Simulation summary

With PBE, we obtain for rock-salt ZrN [Fm3̄m] (-0.75% equibiaxial strain in (001)) a calculated Eg of 0.00 eV. In experiments on unstrained ZrN (Fm-3m), the band gap is 0 eV (a metal, no gap). Calculations on rock-salt RbBr [Fm-3m] with PBE+D3 yield a calculated Eg of 4.23 eV. In the lab, RbBr (Fm-3m) shows a band gap of 7.2 eV. Calculations on B3 BeTe with HSE06 yield a calculated Eg of 2.62 eV. Measurements on it find a band gap of 2.8 eV (zinc blende, 300 K, indirect, optical reflection). With PBEsol, we obtain for galena (PbS) (+1.5% equibiaxial strain in (111)) (remark: doubtful: the gap is so narrow that the bands may be crossed or inverted) a calculated Eg of 0.05 eV. In the lab, unstrained PbS (Fm-3m) shows a band gap of 0.41 eV (bulk). Calculations on TiTaNbAl5 [P4/mmm] with LDA+SOC yield a calculated Eg of 0.00 eV. Calculations on GaCuS₂ [P3m1] (at the lattice parameters of ScCuS₂) with LAK yield a calculated Eg of 0.43 eV. Measurements on unstrained GaCuS2 (I-42d) find a band gap of 2.53 eV. With HSE06@PBE, we obtain for zinc-blende MgSe a calculated Eg of 3.56 eV. In the lab, it shows a band gap of 4.05 eV (zinc blende, 300 K). With PBE, we obtain for 1T-LiTiS₂ [P3̄m1] a calculated Eg of 0.00 eV.